CdSnS2 (#186); HSE; computed bandgap energy 1.45 eV
ZrSn2S2Se4 (P3m1); rVV10; reciprocal of the direction-averaged inverse hole effective mass 0.864 m_0; Voigt–Reuss–Hill shear modulus 18.76 GPa; isotropic Young's modulus in the Voigt–Reuss–Hill (VRH) scheme 47.78 GPa; elastic stiffness constant C11 104.5 GPa; elastic stiffness constant C12 28.20 GPa
MoB (#141); OFR2; average volume per atom 10.3 A^3/atom [measured: volume = 10.23 Å³/atom (diffraction)]
SrN6 (Fddd), at 5 GPa; HSE; computed lowest direct band-gap energy E_dir 5.075 eV
In4Al2AsSb5 (P3m1), -2% biaxial strain in the (0001) plane; r²SCAN; elastic strain energy 8.711 meV/atom; mean in-plane normal stress in the tension-positive convention -2.244 GPa
B5PAs2Sb2 (#44); r²SCAN; formation energy from the elements 0.08 eV per atom
BaSrHgAs2 (#36), keeping the BaSrHgP2 lattice; HSE; computed lowest direct band-gap energy E_dir 0.788 eV
Mg2Cd4Se5Te (#156); r2SCAN+SOC; conduction-band effective mass 0.14 m_0
HfSc3Ni2 (#42); PBEsol+DMFT; largest screened d-shell local moment in the paramagnetic phase 0.067 Bohr magnetons; maximum short-time (τ = 0) d-shell moment 1.032 Bohr magnetons; mass enhancement m*/m 1.050
BaRaPd2O6 (#156); r2SCAN+D3(BJ); average volume per atom 15.2 A^3/atom
RbZn2BO3Cl2 (#155); PBEsol+D3(BJ) (remark: doubtful: it includes the strain energy of another functional's geometry); formation energy from the elements -1.87 eV per atom
BTaO4 (I41/amd); PET-OMAD-S (machine-learned potential); Voigt–Reuss–Hill shear modulus 154.9 GPa; isotropic Young's modulus in the Voigt–Reuss–Hill (VRH) scheme 392.4 GPa; elastic stiffness constant C11 563.9 GPa; elastic stiffness constant C12 37.00 GPa; elastic stiffness constant C13 186.6 GPa; elastic stiffness constant C33 610.0 GPa
Cd3Pt4Ga (#139); GGA-PBEsol; mean density of states in a window of roughly ±0.2 eV centred on EF 0.257 states/eV per atom; Voigt–Reuss–Hill shear modulus 55.28 GPa; isotropic Young's modulus in the Voigt–Reuss–Hill (VRH) scheme 150.1 GPa; elastic stiffness constant C11 223.8 GPa; elastic stiffness constant C12 152.9 GPa; elastic stiffness constant C13 148.3 GPa
CdCu4 (#87); GGA-PBEsol; computed bandgap energy 0.00 eV
BaSrAlNbO6 (#216); GGA-PBEsol (remark: doubtful: the cell and its end members may not have kept one structure); E_mix (ref. Sr2AlNbO6 and Ba2AlNbO6, both Fm-3m) 8.195 meV/atom
Ti8Fe2ZnCd (I4/mmm), +1.5% uniaxial strain along [001]; HSE; average volume per atom 15.7 A^3/atom
CuInSn (#216); r²SCAN; unit-cell edge length a 6.348 Å; density ρ 7.712 g/cm^3; avg. NN distance rNN 2.749 Å
MnRu2As (#225); HSE; frequency of the lowest Γ-point optical mode (negative values denote imaginary frequencies) 180.7 cm⁻¹
ZnSnO3 (#62); r²SCAN; density ρ 7.008 g/cm^3; avg. NN distance rNN 2.014 Å; unit-cell edge length a 5.323 Å; unit-cell parameter c 5.292 Å; average bond length from Sn to its 6 closest atoms 2.070 Å
CsCl-type NiAl; mBEEF; mean density of states in a window of roughly ±0.2 eV centred on EF 0.394 states/eV per atom; Fermi-surface average of vF 7.333 10⁵ m/s
Mo3WO8 (#221); HSE; Voigt–Reuss–Hill shear modulus 178.3 GPa; isotropic Young's modulus in the Voigt–Reuss–Hill (VRH) scheme 449.3 GPa; largest local magnetic moment (spin contribution) 1.423 Bohr magnetons; polycrystalline Poisson's ratio ν (Hill average) 0.260; polycrystalline longitudinal sound velocity 8.065 km s⁻¹; polycrystalline transverse sound velocity 4.593 km s⁻¹
SnTe2 (#194); LDA (remark: without LO-TO splitting); highest phonon wavenumber at q = 0 (without LO–TO splitting) 138 cm⁻¹
MnFeZnAl3 (#139); AM05 (remark: doubtful: it includes the strain energy of another functional's geometry); formation energy from the elements -0.19 eV per atom
Li2MgTiSe4 (#82); SevenNet-l3i5 (machine-learned potential); Voigt–Reuss–Hill shear modulus 10.32 GPa; isotropic Young's modulus in the Voigt–Reuss–Hill (VRH) scheme 27.64 GPa; elastic stiffness constant C11 38.90 GPa; elastic stiffness constant C12 21.81 GPa; elastic stiffness constant C13 24.50 GPa; elastic stiffness constant C33 37.96 GPa
Sc3CoIn2 (#123); HISS; mean density of states in a window of roughly ±0.2 eV centred on EF 0.250 states/eV per atom; spin polarisation of the electronic states near the Fermi level 6.29 %; largest local magnetic moment (spin contribution) 1.823 Bohr magnetons
Rb2AsCl5 (#107); r²SCAN (remark: doubtful); conduction-band effective mass 0.86 m_0
Ti4Nb7Mo (#139); GGA-PBEsol; density ρ 7.703 g/cm^3; avg. NN distance rNN 2.775 Å; unit-cell edge length a 4.569 Å; unit-cell parameter c 19.37 Å; average Ti-site bond length (8 nearest neighbors) 2.811 Å
SnSi5 (#44); LDA; computed bandgap energy 0.24 eV
Ga2GeSe (I-42d); PET-MAD-S 1.6 (machine-learned potential) (remark: without LO-TO splitting); highest phonon wavenumber at q = 0 (without LO–TO splitting) 300 cm⁻¹
LaNiPdAs2 (#119), (110)-plane biaxial strain: +0.5%; HSE; computed bandgap energy 0.00 eV
RbLiHfF6 (P312); DD-r2SCANH+SOC; computed lowest direct band-gap energy E_dir 13.45 eV
La3As2Bi (P-3m1); optB88-vdW; average volume per atom 32.2 A^3/atom